DFT results

Calculations on ZrV₂Nb₃ (Imm2, no. 44) with r2SCAN yield a density of states within about 0.4 eV of the Fermi energy of 1.349 states/eV per atom and an alloy formation enthalpy from the Fd3̄m parent compounds VNb and ZrNb of 26.88 meV/atom.
With LDA, we obtain for Cu₂CdSnTe₄ (I4̄2m, no. 121) (-0.8% uniaxial deformation along [001]) a cell volume per atom of 28.2 Å³ per atom.
With r2SCAN, we obtain for VNb2 (I4/mmm) (on the lattice of VW2) a ⟨dNN⟩ of 2.656 Å and a mean distance between the niobium site and the 14 closest atoms of 2.870 Å.
With r²SCAN+rVV10, we obtain for rhombohedral graphite (C) (R-3m) (+3.38% shear strain between [1-100] and [11-20]) a strain energy of 14.35 meV/atom and a shearing stress (τ) of 15.57 GPa.
Calculations on ZnPbF₆ (R3̄, no. 148) (+2% uniaxial deformation along [11̄00]) with HSE06 yield a c-axis lattice parameter of 14.09 Å, a volumetric mass density of 5.211 g/cm^3, a ⟨dNN⟩ of 2.035 Å, a shortest Pb nearest-neighbour distance of 2.063 Å, a longest Pb bond length in the first coordination shell of 2.065 Å and a ⟨ε⊥⟩ of -0.070 %. As measured, unstrained ZnPbF6 (R-3) has a = 5.21, c = 14.15 Å.
Calculations on LaCu₂Al (P6₃/mmc, no. 194) with PET-OMat-S (machine-learned potential) yield a cell volume per atom of 19.8 Å³ per atom.
Calculations on Rb3K2AgO2Te (P-4m2) with r2SCAN (remark: doubtful) yield a conduction-band effective mass of 0.64 mₑ.
Calculations on LaSnSbO6 (P312) with PBEsol yield a n∞ (orientational average) of 2.012 and a birefringence (ne − no) of -0.088.
With PET-OMat-S (machine-learned potential), we obtain for Sc₂IrCu (Fm3̄m, no. 225) a formation energy of -0.70 eV atom⁻¹.
With PBEsol, we obtain for CaSnPbTe₃ (Imm2, no. 44) a computed lowest direct band-gap energy E_dir of 0.974 eV.
With HSE06, we obtain for ordered CaGa₁.₅Al₀.₅ (Cm, no. 8) a density of states within about 0.2 eV of the Fermi energy of 0.273 states/eV per atom.
With PET-OMAD-S+D3(BJ) (machine-learned potential), we obtain for HgZn₂Te₃ (Imm2, no. 44) (remark: without LO-TO splitting) a highest Γ-point phonon frequency of 200 cm⁻¹.
With HISS, we obtain for Rb3NaLiI5 (Imm2) (remark: doubtful) a reciprocal of the direction-averaged inverse hole effective mass of 1.668 mₑ.
With r2SCAN, we obtain for Sc4P3N (Pm-3m) a computed E_gap of 0.00 eV.
Calculations on YRh2Sn (I4/mmm) (+1.5% shear strain between [110] and [001]) with HISS yield a computed E_gap of 0.00 eV.
With r²SCAN+D3(BJ), we obtain for In₂Sc₃P₂N₃ (C2/m, no. 12) (remark: doubtful: the cell and its end members may not have kept one structure) an alloy formation enthalpy from the C2/m parent compounds In₂Sc₃N₅ and In₂Sc₃P₅ of 232.7 meV/atom.